DFT results

* Li2VO3(OH) in Pmn21: r2SCAN theoretical electronic band gap 4.04 eV
* Zn3Sb4O6F6 in I-43m: r2SCAN theoretical electronic band gap 3.53 eV
* cadmium pyrovanadate (Cd2V2O7) in C2/m: HSE06 theoretical electronic band gap 3.96 eV
* RbZnPS4 in I-4: r2SCAN+rVV10 theoretical electronic band gap 2.96 eV
* thallium(I) orthovanadate (Tl3VO4) in P63: HSE06 theoretical electronic band gap 3.41 eV
* strontium zinc fluoride (SrZnF4) in I41/a: HSE06 theoretical electronic band gap 7.50 eV
* Rb2Tl2I5Br3 in P4mm: HSE06 theoretical electronic band gap 2.75 eV
* BeAl2Po4 in I-4: r2SCAN+rVV10 theoretical electronic band gap 1.40 eV
* lithium chromium oxide (Li2CrO3) in Immm: HSE06 theoretical electronic band gap 1.02 eV
* Hg2Ta2O7 pyrochlore: HSE06 theoretical electronic band gap 2.09 eV; vs expt.: band gap = 1.8 eV
* barium lead bromide (Ba3Pb2Br10) in Pnma: HSE06 theoretical electronic band gap 4.54 eV
* thallium(I) uranate (Tl2UO4) in P-3m1: HSE06 theoretical electronic band gap 2.98 eV
* BaIn2Se4 in Pnma: HSE06 theoretical electronic band gap 1.23 eV; vs expt.: BaIn2Se4 (Fddd): band gap = 2.62 eV (single crystal, 11 K, optical energy gap)
* NaAsSeS in Cc: DD-RSH-CAM with spin-orbit coupling theoretical electronic band gap 1.84 eV
* calcium tin oxide (CaSn2O5) in Cmcm: HSE06 theoretical electronic band gap 3.24 eV
* cesium sodium niobium sulfide (Cs2NaNbS4) in I-42m: GW (G0W0 from r2SCAN) theoretical electronic band gap 4.01 eV
* zavaritskite (BiOF) in P4/nmm: G0W0 with spin-orbit coupling theoretical electronic band gap 4.54 eV; vs expt.: band gap = 3.6 eV (direct)
* Pb6Sb6S17 in P21212: HSE06 theoretical electronic band gap 1.58 eV
* ZrVO3(PO4) in R-3: r2SCAN theoretical electronic band gap 2.63 eV
* digold sulfide (Au2S) in Pn-3m: r2SCAN theoretical electronic band gap 2.43 eV
* C3SeCl in Pma2: HSE06 theoretical electronic band gap 2.51 eV
* sodium barium tin sulfide (Na2BaSnS4) in I-42m: r2SCAN+rVV10 theoretical electronic band gap 3.02 eV; vs expt.: Na2BaSnS4 (tetragonal, I-42d): band gap = 3.27 eV (single crystal)
* lithium vanadium molybdenum oxide (LiVMo3O12) in Pm: HSE06 theoretical electronic band gap 3.83 eV
* K2Be(CO3)2 in C2: HSE06 theoretical electronic band gap 6.40 eV
* rubidium sodium zinc telluride (RbNaZnTe2) in Cccm: HSE06 theoretical electronic band gap 2.72 eV
* niobium nitride (Nb2N3) in C2/c: r2SCAN theoretical electronic band gap 0.00 eV
* AcBrF2 in R-3m: r2SCAN+rVV10 theoretical electronic band gap 5.90 eV
* rubidium lithium tin telluride (RbLiSn2Te3) in R3m: HSE06 theoretical electronic band gap 1.40 eV
* barium cadmium phosphide (BaCd2P2) in P-3m1: DD-r2SCANH with spin-orbit coupling theoretical electronic band gap 1.57 eV; vs expt.: band gap = 1.46 eV (powder, photoluminescence)
* Ca3Bi2Ge3O12 in Ia-3d: HSE06 theoretical electronic band gap 4.09 eV
* LuSI in R-3m: vdW-DF-cx theoretical electronic band gap 2.25 eV
* Zn(SeCN)2 in I-4: r2SCAN theoretical electronic band gap 3.94 eV